{"formula": "Li₇Mg", "sg": "P6̄m2", "xc": "MACE-MPA-0 (machine-learned potential)", "E_f [eV per atom]": 0.0}
{"formula": "O₂SnZn", "sg": "P4mm", "xc": "LDA", "remark": "doubtful: it includes the strain energy of another functional's geometry", "E_f [eV per atom]": -1.2}
{"formula": "Mo₃S₄Se₂", "sg": "P3m1", "xc": "LDA", "E_f [eV per atom]": -0.8}
{"formula": "O₂PtRb₃", "sg": "P4₂/mnm", "xc": "PBE", "E_f [eV per atom]": -0.9}
{"formula": "AgBiLi₂", "sg": "Fm3̄m", "xc": "r2SCAN", "E_f [eV per atom]": -0.4}
{"formula": "Ta3V7Si6", "sg": "P-62m", "xc": "PBE", "E_f [eV per atom]": -0.6}
{"formula": "As₂Ga₃P", "sg": "P3m1", "xc": "PBE+D3", "E_f [eV per atom]": -0.4}
{"formula": "MgSSeZn", "sg": "P3m1", "xc": "r2SCAN", "E_f [eV per atom]": -1.2}
{"formula": "MoP", "sg": "Fm3̄m", "xc": "revTPSS", "remark": "doubtful: it includes the strain energy of another functional's geometry", "E_f [eV per atom]": 0.0}
{"formula": "Pt3PdGeSi3", "sg": "Pm", "xc": "PBEsol", "E_f [eV per atom]": -0.6}
{"formula": "CNNb₂", "sg": "Cmmm", "case": "ordered Cmmm structure", "xc": "PBE", "remark": "doubtful: it includes the strain energy of another functional's geometry", "E_f [eV per atom]": -0.8}
{"formula": "MoO₆Te", "sg": "P4mm", "xc": "rSCAN", "remark": "doubtful: it includes the strain energy of another functional's geometry", "E_f [eV per atom]": -1.5}
{"formula": "CoRuSi₄", "sg": "P4/mmm", "xc": "PW91", "remark": "doubtful: it includes the strain energy of another functional's geometry", "E_f [eV per atom]": -0.3}
{"formula": "GeO₆SiZr", "sg": "P2", "xc": "LDA", "E_f [eV per atom]": -2.8}
{"formula": "Mo₃N₄Ti", "sg": "P2/m", "xc": "PET-MAD-S 1.6 (machine-learned potential)", "E_f [eV per atom]": -0.8}
{"formula": "w-AsB", "xc": "PBEsol", "E_f [eV per atom]": 0.0}
{"formula": "WReS4", "sg": "P-6m2", "xc": "r2SCAN", "remark": "doubtful: it includes the strain energy of another functional's geometry", "E_f [eV per atom]": -0.6}
{"formula": "InGaAlAs3", "sg": "Cm", "xc": "SevenNet-l3i5 (machine-learned potential)", "E_f [eV per atom]": -0.4}
{"formula": "YZn₂", "sg": "Fd3̄m", "xc": "LDA", "E_f [eV per atom]": -0.4, "expt.": "YZn2 (Imma): formation enthalpy = -143.8 kJ/mol, or -0.4968 eV/atom (powder, 298 K, zinc vapour pressure by dew point)"}
{"formula": "MnN₃Th₂", "sg": "C2/m", "xc": "TPSS", "remark": "doubtful: it includes the strain energy of another functional's geometry", "E_f [eV per atom]": -1.4}
{"formula": "Mo₂SSe₃", "case": "2D sheet", "xc": "MS2", "remark": "doubtful: it includes the strain energy of another functional's geometry", "E_f [eV per atom]": -0.7}
{"formula": "Co₂MgO₃", "sg": "Imm2", "xc": "PBE", "remark": "not the ground state", "E_f [eV per atom]": -1.3}
{"formula": "In₅SbSe₂Te₇", "sg": "P3m1", "xc": "r2SCAN+rVV10", "E_f [eV per atom]": -0.4}
{"formula": "CuIr₂", "sg": "I4/mcm", "xc": "PBE", "E_f [eV per atom]": 0.4}
{"formula": "K2InCoF6", "sg": "Fm-3m", "xc": "LDA", "remark": "doubtful: it includes the strain energy of another functional's geometry", "E_f [eV per atom]": -2.5}
{"formula": "B₈N₇Sb", "sg": "Fmm2", "xc": "LDA", "E_f [eV per atom]": -0.6}
{"formula": "In₂Te₆Zn₃", "sg": "P3m1", "xc": "SevenNet-l3i5+D3(BJ) (machine-learned potential)", "E_f [eV per atom]": -0.3}
{"formula": "GeNi₄Si₃", "sg": "R3", "xc": "PET-OMat-S (machine-learned potential)", "E_f [eV per atom]": -0.3}
{"formula": "Ge₅Si₃", "sg": "P3m1", "xc": "PET-OMat-S (machine-learned potential)", "E_f [eV per atom]": 0.0}
{"formula": "AsBiRb₆", "sg": "P4/mmm", "xc": "MACE-MPA-0 (machine-learned potential)", "E_f [eV per atom]": -0.3}
{"formula": "AlGa₄In₃P₈", "sg": "R3m", "xc": "PBE", "E_f [eV per atom]": -0.4}
{"formula": "AgAu₂Sn", "sg": "F4̄3m", "xc": "PBEsol", "E_f [eV per atom]": 0.0}